DFT results

* In (space group Pm-3m): AM05 volume per atom 27.4 A^3/atom [experiment: In (I4/mmm): volume = 26.14 Å³/atom (diffraction)]
* Zn₃P₂ (space group Ia-3), +3% equibiaxial strain in (001): PET-MAD-S 1.6+D3(BJ) (machine-learned potential) volume per atom 18.3 A^3/atom [experiment: unstrained Zn3P2 (P42/nmc): volume = 18.59 Å³/atom (diffraction)]
* Hf2ZrTiO8 (space group P-42m), +1.5% biaxial strain in the (001) plane: PBEsol volume per atom 10.9 A^3/atom
* GaBAs₂ (space group R3m): PBE volume per atom 18.8 A^3/atom
* 4H-Au (space group P63/mmc), +1.5% uniaxial strain along [0001]: PBEsol volume per atom 17.4 A^3/atom [experiment: unstrained Au (Fm-3m): volume = 16.96 Å³/atom (diffraction)]
* SrMg₂Al (space group P4/mmm): PET-MAD-S 1.6 (machine-learned potential) volume per atom 26.6 A^3/atom
* TaNbB2 (space group Amm2): PET-OMAD-S (machine-learned potential) volume per atom 11.2 A^3/atom
* PtNiAl₂ (space group P2₁), -0.8% equibiaxial strain in (010): PBEsol volume per atom 13.2 A^3/atom